According to r2SCAN+rVV10, anatase-phase TiO₂ in which cerium replaces 2 of the titanium atoms in 8 formula units (single stress-free SQS cell, P1̄, axes as in undistorted anatase, a ≤ b) (remark: not checked against measurements; the anatase cell is partly reconstructed) has a lattice constant a of 3.725 angstrom, a unit cell parameter b of 3.845 angstrom, a unit cell parameter c of 10.607 angstrom, a volume per formula unit of 37.32 Å³ and a largest departure of a unit-cell angle from 90° of 10.3 degrees.
At the r²SCAN level, La-doped wurtzite Al₀.₆₇Sc₀.₃₃N with La on 8.33% of cation sites ((0001) epitaxial film, -3% biaxial strain, alloy modeled by one Al₂₈Sc₁₆La₄N₄₈ SQS) (remark: not checked against measurements) shows an a of 3.234 angstrom and a c lattice parameter of 5.274 angstrom.
At the PBEsol level, magnesium- and zirconium-codoped wurtzite GaN, with 8.33% and 8.33% of cation sites occupied, respectively ((0001) epitaxial film, 0% biaxial strain, alloy modeled by one Ga₄₀Mg₄Zr₄N₄₈ SQS) (remark: not checked against measurements) shows an a of 3.237 angstrom and a c lattice parameter of 5.201 angstrom.
At the r2SCAN+rVV10 level, lanthanum- and scandium-doped Pca2_1 Hf₀.₅Zr₀.₅O₂ with the two dopants on 6.25% and 6.25% of the cation sites respectively and 3.12% of the O sites vacant for charge compensation (cell and ions relaxed to zero stress, single Hf₁₄Zr₁₄La₂Sc₂O₆₂ SQS cell) (remark: not checked against measurements; the polar phase is strongly distorted) shows an a of 5.237 angstrom, a b-axis lattice parameter of 5.080 angstrom and a c lattice parameter of 5.127 angstrom.
At the r2SCAN+rVV10 level, the layered Ruddlesden-Popper perovskite Ba₄Hf₃O₁₀ (unstressed I4/mmm phase, ideal Ruddlesden-Popper setting with a ≤ b) shows a lattice constant a of 4.162 angstrom, a unit cell parameter b of 4.162 angstrom, a unit cell parameter c of 30.063 angstrom and a volume per formula unit of 260.41 Å³.
According to PBEsol, Zn/Ta co-doped rocksalt AlN with 8.33% Zn and 4.17% Ta on the cation sites (cell and ions relaxed to zero stress, single Al₄₂Zn₄Ta₂N₄₈ SQS cell) (remark: not checked against measurements) has an a of 4.095 angstrom.
At the PBEsol level, a (001) superlattice of anatase TiO2 and SnO2 (1 and 1 cation planes in turn, stress-free, space group I-4m2, the ideal anatase cell's axes a ≤ b) (remark: not checked against measurements) shows a lattice constant a of 3.844 angstrom, a unit cell parameter b of 3.844 angstrom, a unit cell parameter c of 10.274 angstrom and a volume per formula unit of 37.95 Å³.
At the r²SCAN level, calcium- and zirconium-codoped wurtzite GaN, with 8.33% and 8.33% of cation sites occupied, respectively ((0001) epitaxial film, -2% biaxial strain, alloy modeled by one Ga₄₀Ca₄Zr₄N₄₈ SQS) (remark: not checked against measurements) shows an a of 3.208 angstrom and a c lattice parameter of 5.314 angstrom.
At the LDA level, Al₀.₆₇Sc₀.₃₃N with 8.33% cation-site Gd doping in the layered-hexagonal (h-BN-type) phase, layers held planar (cell and ions relaxed to zero stress, single Al₂₈Sc₁₆Gd₄N₄₈ SQS cell) (remark: not checked against measurements) shows an a of 3.467 angstrom and a c lattice parameter of 4.337 angstrom.
According to PBEsol, anatase TiO2 with 1 Y for Ti and 1 Cl for O in 16 formula units (lowest arrangement found, stress-free, space group Pm, the ideal anatase cell's axes a ≤ b) (remark: not checked against measurements) has a lattice constant a of 3.802 angstrom, a unit cell parameter b of 3.829 angstrom, a unit cell parameter c of 9.733 angstrom, a volume per formula unit of 35.42 Å³ and a largest departure of a unit-cell angle from 90° of 0.6 degrees.
At the r²SCAN level, the polar Pca2₁ phase of ZrO₂ with 12.5 cat.% Ce (cell and ions relaxed to zero stress, single Zr₂₈Ce₄O₆₄ SQS cell) shows an a of 5.323 angstrom, a b-axis lattice parameter of 5.123 angstrom and a c lattice parameter of 5.155 angstrom.
Measurements on Ca2LiGe3 (Pnnm) find a = 10.73, b = 11.38, c = 4.43 Å (diffraction, on the paper's own axes). According to r²SCAN, Ca₂LiGe₃ (Pnnm) (lattice parameters ordered b > a > c) has a lattice constant a of 10.707 angstrom, a unit-cell parameter b of 11.354 angstrom and a unit-cell parameter c of 4.407 angstrom.
According to r²SCAN, AlPdLu (P6̄2m) (remark: the lattice has imaginary phonons at 295 K in one or more functionals) has a lattice constant a of 7.094 angstrom and a unit-cell parameter c of 3.9037 angstrom.
At the r²SCAN level, AuTi₃H₃ (Pm3̄n) shows a lattice constant a of 5.269 angstrom.
As measured, PbCdLi2 (Fm-3m) has a = 6.69 Å (diffraction). According to RPBE, PbCdLi₂ (Fm3̄m) has a lattice constant a of 6.981 angstrom.
At the LDA level, rock salt-type GaN:Gd (8.33% of cations) (cell and ions relaxed to zero stress, single Ga₄₄Gd₄N₄₈ SQS cell) (remark: not checked against measurements) shows an a of 4.266 angstrom.
At the LDA level, perovskite BaTiO3 with 6 Sn for Ti in 8 formula units (one quasi-random cell, stress-free, space group P4mm, pseudocubic axes a ≤ b ≤ c) (remark: not checked against measurements) shows a lattice constant a of 4.043 angstrom, a unit cell parameter b of 4.043 angstrom, a unit cell parameter c of 4.076 angstrom, a volume per formula unit of 66.61 Å³ and a mean interoctahedral B–X–B bond angle of 178.3 degrees.
When AlScAu2 (Fm-3m) is measured, a = 6.53 Å. According to PBEsol, L21 AlScAu₂ has a lattice constant a of 6.509 angstrom.
According to r2SCAN+rVV10, rock salt Al0.75Sc0.25N with Y on 2.08% of the cation sites (stress-free, one quasi-random Al35Sc12YN48 cell) (remark: not checked against measurements) has an a of 4.193 angstrom.
At the PBEsol level, Y-doped wurtzite AlN with Y on 4.17% of cation sites (cell and ions relaxed to zero stress, single Al₄₆Y₂N₄₈ SQS cell) (remark: not checked against measurements) shows an a of 3.142 angstrom and a c lattice parameter of 5.010 angstrom.
At the HSE06 level, strontium- and zirconium-codoped wurtzite AlN, with 25% and 25% of cation sites occupied, respectively (cell and ions relaxed to zero stress, single Al₂₄Sr₁₂Zr₁₂N₄₈ SQS cell) (remark: not checked against measurements) shows an a of 3.468 angstrom and a c lattice parameter of 5.262 angstrom.
At the PBEsol level, rock salt Zn0.67Mg0.33O with Sr on 8.33% of the cation sites (stress-free, one quasi-random Zn28Mg16Sr4O48 cell) (remark: not checked against measurements) shows an a of 4.337 angstrom.
As measured, Zr2Pd (I4/mmm) has a = 3.306, c = 10.894 Å (MoSi2 type). According to RPBE, MoSi2-type Zr2Pd (I4/mmm) has a lattice constant a of 3.364 angstrom and a unit-cell parameter c of 10.960 angstrom.
According to r2SCAN+rVV10, (Mg, Ta) co-doped layered hexagonal AlN with 25% Mg and 12.5% Ta on the cation sites, layers held flat (cell and ions relaxed to zero stress, single Al₃₀Mg₁₂Ta₆N₄₈ SQS cell) (remark: not checked against measurements) has an a of 3.404 angstrom and a c lattice parameter of 4.224 angstrom.